First-principles data

crystal & symmetry & case & theory & remark & result & experiment \\
\hline
BaMn$_2$NAs & I4mm & - & GGA-PBEsol & - & isotropic aggregate V$_S$ 2.459 km/s; elastic-constant Debye temperature T$_D$ 324.2 K & - \\
SnTi$_3$CGe$_3$ & P3m1 & - & GGA-PBEsol & without LO-TO splitting & top zone-centre optical mode 725 cm⁻¹ & - \\
NiGe$_2$ (nickel digermanide) & Pnnm & - & HSE & - & average DOS within approximately ±0.2 eV of the Fermi level 0.258 states/eV per atom & - \\
NiGe (nickel germanide) & P4/nmm & cell parameters taken from NiSi & SevenNet-l3i5 (machine-learned potential) & - & lowest zone-centre optic mode frequency (negative when imaginary) 124.0 cm⁻¹ & - \\
BaMgTiSe$_4$ & P4/nbm & - & GGA-PBEsol & - & static ε$_r$ 8.2 & - \\
Bi3O4I & P4/mmm & - & SevenNet-0 (machine-learned potential) & - & bulk elastic modulus 49 GPa & - \\
ZrTi$_2$CuIn$_2$ & I4/mmm & - & GGA-PBEsol & - & average volume per atom 17.8 Å³ per atom & - \\
Nb$_3$Au$_2$ & I4/mmm & uniaxial ε_[100] = +3%, ε$_⊥$ = 0 & r²SCAN & without LO-TO splitting & top zone-centre optical mode 238 cm⁻¹ & - \\
η-Ti$_3$N$_2$ & R$\bar{3}$m & - & r²SCAN & - & average DOS within approximately ±0.2 eV of the Fermi level 0.406 states/eV per atom & - \\
Zn$_2$Ga$_2$O$_5$ & R3m & +3% biaxial (10$\bar{1}$0) strain at constant perpendicular cell length & GGA-PBEsol & - & lowest zone-centre optic mode frequency (negative when imaginary) 62.33 cm⁻¹ & - \\
PbSi2Ge2 & Cm & - & HSE12s & - & average volume per atom 24.5 Å³ per atom & - \\
CdIr2Sn2 & P-3m1 & - & MACE-MPA-0 (machine-learned potential) & without LO-TO splitting & top zone-centre optical mode 176 cm⁻¹ & - \\
BaCu$_3$O$_4$ & Cmmm & biaxially strained by +3% in the (010) plane & r²SCAN & - & lowest zone-centre optic mode frequency (negative when imaginary) 95.13 cm⁻¹ & - \\
ScTiRh & P$\bar{6}$2m & - & r²SCAN+SOC & - & E$_f$ -0.66 eV/atom & - \\
BiSbSeTe2 & P2/m & - & PET-OMat-S+D3(BJ) (machine-learned potential) & - & average volume per atom 30.7 Å³ per atom & - \\
ordered Ta$_{1.5}$Nb$_{0.5}$GaB & Cm & - & r²SCAN & - & average distance d$_{avg}$ from Ta to the 3 nearest atoms 2.225 Å; average distance d$_{avg}$ from Nb to the 3 nearest atoms 2.216 Å & - \\
WFe$_2$Ni & I4/mmm & - & RPA@PBEsol & doubtful: it includes the strain energy of another functional's geometry & E$_f$ 0.09 eV/atom & - \\
MgZn$_2$O$_3$ & P3m1 & - & vdW-DF & - & E$_f$ -2.08 eV/atom & - \\
CaLaIrZn & Amm2 & - & HSE & - & theoretical VBM–CBM gap 0.00 eV & - \\
monoclinic gallium(III) sulfide & Cc & [010] axis strained uniaxially by -0.5% & GGA-PBEsol & without LO-TO splitting & top zone-centre optical mode 394 cm⁻¹ & unstrained Ga2S3 (Cc): highest zone-centre phonon 411 cm⁻¹ (powder, infrared spectroscopy) \\
Ti2V2Ir & I4/mmm & - & MACE-MPA-0 (machine-learned potential) & - & E$_f$ -0.46 eV/atom & - \\
α-TeO2 & P41212 & +1.2% uniaxial strain along [100] & r²SCAN & without LO-TO splitting & top zone-centre optical mode 779 cm⁻¹ & TeO2 (P41212): highest zone-centre phonon 786 cm⁻¹ (at 85 K, by Raman scattering, on a single crystal) \\
CdAl4Sb4Te & R3m & - & PET-OMAD-S (machine-learned potential) & - & single-crystal elastic constant C44 23.43 GPa; Poisson's ratio (Hill) 0.275; speed of sound (longitudinal, polycrystalline) 4.284 km/s; isotropic aggregate V$_S$ 2.386 km/s; elastic-constant Debye temperature T$_D$ 254.6 K & - \\
CdTaN$_2$ & P4/mmm & - & r²SCAN & - & average volume per atom 11.7 Å³ per atom & - \\
Sc6O & P-31m & -4.5% uniaxial strain along [0001] & HSE & - & average DOS within approximately ±0.2 eV of the Fermi level 1.052 states/eV per atom; E(ε) − E(0) 18.05 meV atom⁻¹; longitudinal stress in uniaxial tension (+) or compression (−) -5.813 GPa & - \\
ZrW$_2$S$_5$Se & Cm & +2.25% biaxial (001) strain at constant perpendicular cell length & rVV10 & - & theoretical VBM–CBM gap 0.00 eV & - \\
YCu$_4$Al & F$\bar{4}$3m & - & MS2 & - & theoretical VBM–CBM gap 0.00 eV & - \\
Bi$_2$Ge$_2$O$_7$ & C2/m & pressurized to 12 GPa & r²SCAN & - & lowest zone-centre optic mode frequency (negative when imaginary) 78.96 cm⁻¹; direction-averaged optical dielectric constant 4.843; isotropically averaged refractive index n(λ → ∞) 2.201 & - \\
PdSn$_2$ & Fm$\bar{3}$m & [001] axis strained uniaxially by -1.5% & HSE & without LO-TO splitting & top zone-centre optical mode 140 cm⁻¹ & - \\
LuVSe$_4$ & I4$_1$/a & - & r²SCAN & - & max. Γ phonon freq. (computed cell) 344.1 cm⁻¹ & - \\
Y$_2$Ag$_2$Ga & Cmmm & cell parameters taken from Y$_2$Cu$_2$Ga & r²SCAN & - & lowest zone-centre optic mode frequency (negative when imaginary) 58.27 cm⁻¹ & - \\
ordered Rb$_{0.5}$Na$_{0.5}$Ag$_2$AuS$_2$ & C2/m & - & mTASK & - & harmonic mean of the directional hole effective masses 0.673 m_e & - \\